When Cd3ZnS2Te2 (space group R3m) (+0.5% biaxial strain in the (0001) plane) is calculated with PBEsol (remark: doubtful: the gap is so narrow that the bands may be crossed or inverted), the computed band gap is 0.08 eV.
When MnGeN2 (space group P63/mmc) is calculated with PBEsol+DMFT, the computed band gap is 0.00 eV. In experiments on MnGeN2 (Pna21), the band gap is 2.5 eV (powder, diffuse reflectance).
When ZnAs2 (space group Pa-3) is calculated with r²SCAN, the computed band gap is 0.00 eV. Experiment gives ZnAs2 (P21/c) a band gap of 0.92 eV.
We ran PBEsol on Nb5Cr (space group Cmmm) (+1% biaxial strain in the (001) plane) and found that its computed band gap is 0.00 eV.